Calculations on Zr6NiZn [Pm-3] with DFT-PBEsol yield a DOS within ~0.2 eV of E_F of 1.284 states/eV per atom.
With DFT (LDA), we obtain for CdBe3Te4 [Cm] a CBM effective mass of 0.43 m_0.
With DFT-PBE, we obtain for TaSnS2 [P63/mmc] a mean atomic volume of 21.4 A^3/atom. In experiments on it, the volume is 20.49 Å³/atom (diffraction).
With DFT-PBEsol, we obtain for TiSiC2 [R3m] (+2% biaxial strain in the (0001) plane, other dimensions held) a hole eff. mass (directional harmonic avg.) of 1.381 m_0, an E_strained − E_unstrained of 12.61 meV atom⁻¹ and an average of the two in-plane principal stresses (tension taken as positive) of 8.439 GPa.
With HSE06@PBE, we obtain for a sheet of MoS2 (+2.4% biaxial strain in its plane) an ionization energy of 5.96 eV.
With AM05, we obtain for YInO3 [R32] (remark: doubtful) a hole eff. mass (directional harmonic avg.) of 1.950 m_0.
Calculations on Ti [Im-3m] with WC yield a DOS within ~0.2 eV of E_F of 2.168 states/eV per atom and an average v_F of 3.103 10⁵ m/s.
With PET-OMAD-S (machine-learned potential), we obtain for PbSiGe2 [Ima2] (C2 order) a max. Γ phonon freq. (computed cell) of 357.1 1/cm and a relative energy vs. P-4m2 ordering of 12.39 meV atom⁻¹.
With DFT-PBEsol, we obtain for LuAgTe2 [I4/mcm] a theoretical E_g of 0.00 eV.
With PET-MAD-S 1.6 (machine-learned potential), we obtain for MgPbSSe [R3m] a bulk modulus of 58 GPa.
With DFT-PBE, we obtain for In2Ga3N5 [R3m] (remark: doubtful: the gap is so narrow that the bands may be inverted) a CBM effective mass of 0.04 m_0.
Calculations on Co2CuAl3 [C2/m] with PET-OMat-S (machine-learned potential) yield a mean atomic volume of 12.7 A^3/atom.
With DFT-PBEsol, we obtain for a sheet of BiSbSTe2 (remark: doubtful) an ionization energy of 6.04 eV.
Calculations on SnSiC2 [P-4m2] (+3% biaxial strain in the (110) plane, other dimensions held) with GW (G₀W₀@PBE) yield a theoretical E_g of 1.42 eV.
With DFT-PBEsol, we obtain for cubic ThO2 (-1% biaxial strain in the (001) plane) (remark: doubtful) a CBM effective mass of 1.39 m_0.
Calculations on In2Al5AsSb4P2 [Cm] (-1% uniaxial strain along [100]) with DFT-PBEsol yield a lattice parameter along the a axis of 18.20 Å, a cell parameter along the b axis of 4.243 Å, a lattice parameter c of 10.38 Å, a ρ_calc of 4.399 g/cm3, an avg. NN distance r_NN of 2.520 Å and a minimum first-shell coordination distance d_min of P of 2.387 Å.